compound  symmetry  case  lab value  functional  remark  result
orthorhombic NbW  #65  -1.5% axial strain in the [010] direction  -  optB88-vdW  -  calculated band gap 0.00 eV
cubic SrTiO3  Pm-3m  +2% uniaxial strain along [001]  -  optB88-vdW  -  elastic strain energy 3.792 meV atom⁻¹; uniaxial stress (+ tensile, − compressive) 5.210 GPa
tetragonal Li2NiCuO4  #119  -  -  PET-OMat-S (machine-learned potential)  -  min. optical phonon freq. at Γ (imag. as negative) 163.3 cm^-1
rhombohedral aluminum phosphide  #166  -  AlP (F-43m): bulk modulus = 95 GPa  PET-OMat-S+D3(BJ) (machine-learned potential)  -  bulk modulus 78 GPa
GeSb2Te4  -  sheet  -  MS2  doubtful  valence band maximum below the vacuum level 5.17 eV
tetragonal Ta2NbRu3  #123  -  -  DFT-PBEsol  without LO-TO splitting  highest phonon wavenumber at q = 0 (without LO–TO splitting) 205 cm^-1
L21 Rh2CuSn  -  -  -  WC  -  DOS within ~0.2 eV of E_F 0.387 states/eV per atom; Fermi-surface average of v_F 5.206 10⁵ m/s
tin disulfide  -  free-standing 2D crystal  -  revPBE+D3(BJ)  -  electron affinity χ 4.26 eV
hexagonal K5AgSe3  #189  -  -  SevenNet-l3i5 (machine-learned potential)  -  volume 37.1 Å^3/atom
cubic Ni4MnGeO8  #216  -  -  PBE+U  -  ΔH_f -1.52 eV per atom
tetragonal Ba2La2MnO6  #139  uniaxial strain ∥ [110]: -1.5%, transverse dimensions constant  -  DFT-PBEsol  -  average nearest-neighbor distance 2.257 Å; shortest bond length from Mn to its first coordination sphere 1.875 Å; largest Mn–ligand distance in the first coordination shell 1.875 Å
trigonal zinc silicon nitride  #156  -  -  GLLB-SC  -  directionally averaged hole effective mass (harmonic mean) 1.125 m₀
monoclinic Y2ZrO5  #15  ε_biax = +1.5% in the (001) plane  -  DFT-PBEsol  -  volume 14.2 Å^3/atom
rhombohedral ordered Sn0.2Ge0.8  #160  -  -  GFN1-xTB (tight binding)  -  volume 25.9 Å^3/atom
kyanite (Al2SiO5)  -  at a pressure of 3 GPa  Al2SiO5 (kyanite, P-1) at ambient pressure: band gap = 9.4 eV (300 K, normal-incidence specular reflectance)  DFT (r2SCAN)  -  calculated band gap 6.79 eV
orthorhombic ZrMoGeSi3  #38  -0.75% axial strain in the [100] direction  -  DFT-PBEsol  -  volume 15.0 Å^3/atom
monoclinic RbP2BiSe6  #4  -  -  DFT (r2SCAN)  doubtful: it includes the strain energy of another functional's geometry  ΔH_f -0.50 eV per atom
Li2Ag4ZnPb  R-3m  -  -  PET-OMat-S (machine-learned potential)  -  min. optical phonon freq. at Γ (imag. as negative) 36.58 cm^-1
HfTa2Nb2N5  I4mm  -0.75% biaxial strain in the (001) plane  -  DFT-PBEsol  -  perpendicular strain ε_⊥ along the (001) normal 0.355 %
orthorhombic indium monotelluride  #58  -  InTe (I4/mcm): band gap = 0.22 eV (polycrystal, optical absorption)  DFT-PBE  doubtful  calculated smallest valence-to-conduction band gap at the same k-point 0.926 eV
rock salt calcium oxide  #225  ε_biax = +1% in the (001) plane  unstrained CaO (Fm-3m): volume = 13.94 Å³/atom (298 K, diffraction)  PET-MAD-S 1.6 (machine-learned potential)  -  volume 14.0 Å^3/atom
h-BN  P63/mmc  +3% biaxial strain in the (0001) plane  unstrained BN (hexagonal, P63/mmc): band gap = 6.4 eV (approximate)  GW (G₀W₀@PBEsol)  -  calculated band gap 4.76 eV
cubic germanium selenide  -  -  GeSe (Pnma): formation enthalpy = -0.26066 eV/atom (298.15 K)  SCAN  doubtful: it includes the strain energy of another functional's geometry  ΔH_f -0.17 eV per atom
ZrHfS4  P-4m2  -  -  DFT-PBE  -  volume 20.6 Å^3/atom
rhombohedral thallium bismuth selenide  #166  -  -  TASK  -  calculated band gap 1.05 eV
rhombohedral lithium niobate  #161  initial space group Cc  formation enthalpy = -1342 kJ/mol (rhombohedral, powder, 298 K, oxide melt solution calorimetry with thermochemical cycle)  DFT-PBE  doubtful: it includes the strain energy of another functional's geometry  ΔH_f -2.54 eV per atom
orthorhombic KLiTa2O6  #25  -  -  DFT-PBE  -  unit-cell parameter a 4.004 Å; b-axis lattice constant 8.002 Å; cell parameter along the c axis 4.041 Å; crystallographic density D_x 6.464 g/cm^3; average nearest-neighbor distance 2.033 Å
monoclinic ScAl5N6  #12  -  -  mBJ  -  directionally averaged hole effective mass (harmonic mean) 0.615 m₀
orthorhombic AgCuAs2S2  #31  -3% biaxial strain in (010), no Poisson relaxation  -  TPSS  -  DOS within ~0.4 eV of E_F 0.076 states/eV per atom
HfSnSe2Te2  -  sheet, +1% uniaxial strain in its plane, at right angles to a shortest lattice vector  -  DFT-PBEsol  doubtful  workfunction 5.51 eV
trigonal Pb4C3Ge  #156  -  -  rev-vdW-DF2  -  crystallographic density D_x 8.864 g/cm^3; average nearest-neighbor distance 2.374 Å; unit-cell parameter a 3.895 Å; cell parameter along the c axis 13.37 Å; average Pb-site bond length (first coordination sphere) 2.349 Å
monoclinic Pb3CdSe4  #12  -  -  DFT (r2SCAN)  doubtful  electron effective mass m* 0.23 m₀